ZnBeSiO4 in R3, #146
functional: HSE06
ΔHf: -2.5 eV/atom

Ca3WInAs5 in Cm
functional: r2SCAN
ΔHf: -0.8 eV/atom

Mg3O2(SeO3) in R-3m, #166
functional: r²SCAN+rVV10
ΔHf: -2.0 eV/atom

FeCoAl2 in P2/m, #10
functional: r2SCAN
ΔHf: -0.4 eV/atom

Au2Se in Pn-3m, #224
functional: r²SCAN+rVV10
ΔHf: 0.1 eV/atom

Sr6Ni3O11 in Immm, #71
functional: r2SCAN
ΔHf: -2.3 eV/atom

MgZnS2 in I-42d, #122
functional: r²SCAN+rVV10
ΔHf: -1.3 eV/atom

HoTi2Al in P-1, no spin
functional: r2SCAN
ΔHf: -0.2 eV/atom

NiSb3O6 in P1, #1
functional: r²SCAN+U+rVV10
ΔHf: -1.3 eV/atom

Cu3CdAs4 in I-42m, #121
functional: r²SCAN+rVV10
ΔHf: 0.2 eV/atom

ZrNbMoN5 in P-1
functional: r2SCAN
ΔHf: -0.9 eV/atom

magnesium niobate (MgNb2O6) in P42/mnm, #136, without spin polarization
functional: r2SCAN
ΔHf: -3.0 eV/atom
observed: MgNb2O6 (Pbcn): formation enthalpy = -2576 kJ/mol (powder, DSC heat of reaction of MgO with Nb2O5)

EuTiCr3As5 in P4/nmm, #129
functional: r2SCAN
ΔHf: -0.4 eV/atom

CoGaNbO6 in P21/c, #14
functional: r²SCAN+U
ΔHf: -2.0 eV/atom

Ru2P2S in P21/c, #14
functional: r²SCAN+rVV10
ΔHf: -0.6 eV/atom

Fe11O16 in C2221, #20
functional: r²SCAN+U
ΔHf: -1.7 eV/atom

sodium tetratungstate (Na2W4O13) in P21, #4
functional: r2SCAN
ΔHf: -2.3 eV/atom
observed: Na2W4O13 (P-1): formation enthalpy = -4157.6 kJ/mol (298 K)

MnIrB in Pm, #6
functional: r2SCAN
ΔHf: -0.4 eV/atom

RuSiO6 in P-1, #2
functional: r²SCAN+U+rVV10
ΔHf: -1.5 eV/atom

CoGe2S4 in C2, #5
functional: r2SCAN
ΔHf: -0.3 eV/atom

Pt3Zn5Sn2 in P-3m1, #164
functional: r2SCAN
ΔHf: -0.5 eV/atom

SnGeSiS6 in P6322, #182
functional: r²SCAN+rVV10
ΔHf: -0.4 eV/atom

BaRuF5 in P212121, #19
functional: r²SCAN+U
ΔHf: -2.9 eV/atom

Cu6In in Fm-3m, #225
functional: r2SCAN
ΔHf: 0.2 eV/atom